Computed values

Compound  Space group  Case  Method  Remark  Result  experimental value
PbSnRu2O6  R3  neutral Ru vacancy (site 2 of 2), 30-atom cell  r2SCAN  doubtful: a reported test of magnetic order or of stability may not show what is said of it  greatest distance moved by any host atom 1.501 Å  -
Z-phase CrNNb  -  Co(Cr), 1 out of 8  PBEsol  -  density of states N(E) averaged over approximately EF ± 0.4 eV 0.495 states/eV per atom; spin polarization near the Fermi level 2.56 %; net spin magnetization integrated over the cell 1.98 Bohr magnetons; largest atomic spin magnetic moment 1.240 Bohr magnetons  -
rhombohedral Ge5S2Se2Te(11-20) surface  R3m, rhombohedral  5.9 Å thick film  PBEsol  -  electron affinity 4.3 eV  -
Mn2Pd4SnSb  R-3m  Cr substituting for Mn, 1 in 8  r²SCAN+rVV10  -  energy of substitution 0.7 eV  -
Mg4MnSTe4  I-4  (100) surface, 9.8 Å film  r2SCAN  -  ionization potential 5.4 eV  -
trigonal As2HfNi2  P-3m1, trigonal  Va(Hf)×, 30-atom cell, μi = μi(pure element)  PET-OMat-S (machine-learned potential)  -  E_f 2.7 eV  -
rhombohedral Cr2Hf2N5Zr  R-3m, rhombohedral  -  r2SCAN  -  lattice parameter a 3.135 Å; c-axis length 37.76 Å  -
Ti4Ga5Sn  P4/m  (110) surface, 17.9 Å film  PBEsol  -  specific surface energy 2.1 J m-2  -
LaSc2O4  I41/amd  Mo substituting for Sc, 1 in 8  HSE06  -  energy of substitution 2.7 eV  -
tetragonal Cu2I4Zn(101) surface  I-42m, tetragonal  21.3 Å thick film  r2SCAN  -  ionization potential 5.4 eV  -
MgY3N  Pm-3m  neutral Mg vacancy, 40-atom cell  r²SCAN-L  -  density of states N(E) averaged over approximately EF ± 0.4 eV 0.821 states/eV per atom  -
triclinic CdLi2S2SeSiTe  P1, triclinic  -  PBEsol+D3  -  theoretical band gap 1.6 eV  -
beta-InSe  P63/mmc  Ta substituting for Se, 1 in 16  B1WC  doubtful  theoretical largest eigenvalue gap in the neighborhood of the Fermi level 0.361 eV  undoped InSe (P63/mmc): band gap 1.27 eV (300 K, optical absorption)
Co5Si3  P63/mcm  neutral Co vacancy (8-fold site), 32-atom cell, Co-rich  HSE06  doubtful: it includes the strain energy of another functional's geometry  E_f -1.1 eV  -
cubic HfMn4Ti  F-43m, cubic  Mn(Hf)×, 24 atoms per supercell  MS-B86bl  doubtful  density of states N(E) averaged over approximately EF ± 0.4 eV 0.859 states/eV per atom; spin polarization near the Fermi level 29.48 %; net spin magnetization integrated over the cell 18.31 Bohr magnetons; largest atomic spin magnetic moment 3.543 Bohr magnetons  -
rhombohedral AcKSeTe  R3m, rhombohedral  Bi(Se), 1 out of 7  r2SCAN  -  net spin magnetization integrated over the cell 0.999 Bohr magnetons; largest atomic spin magnetic moment 0.334 Bohr magnetons  -
rhombohedral Ag5CuSn6  R-3, rhombohedral  -  HSE06  -  enthalpy of formation 0.1 eV per atom  -
rhombohedral AsBa4  R-3m, rhombohedral  Sr(Ba) (12-fold site), 1 out of 28  HSE06  -  density of states N(E) averaged over approximately EF ± 0.4 eV 0.870 states/eV per atom  -
hexagonal Al2CaPd4Y(11-20) surface  P-6m2, hexagonal  4.3 Å thick film  PBEsol  doubtful  density of states N(E) averaged over approximately EF ± 0.2 eV 0.591 states/eV per atom  -
Cu3Au-type Cu3Pt  -  Ti(Pt), 1 out of 8  r²SCAN+SOC  -  density of states N(E) averaged over approximately EF ± 0.4 eV 0.445 states/eV per atom  -
trigonal LN  -  Te(Nb), x_Te = 25%  SCAN  -  largest atomic spin magnetic moment 0.200 Bohr magnetons  -
Rb2Li2ZrTe4  C2  neutral Zr-on-Li antisite (site 2 of 2), 36-atom cell  PBEsol  -  net spin magnetization integrated over the cell 1 Bohr magnetons; largest atomic spin magnetic moment 0.247 Bohr magnetons  -
monoclinic La3RuSn(010) surface  P2_1/m, monoclinic  3.6 Å thick film  HISS  -  theoretical band gap 0.0 eV  -
Nb2Pd9Bi  P4/mmm  -  vdW-DF3-opt2  -  density of states N(E) averaged over approximately EF ± 0.4 eV 0.739 states/eV per atom  -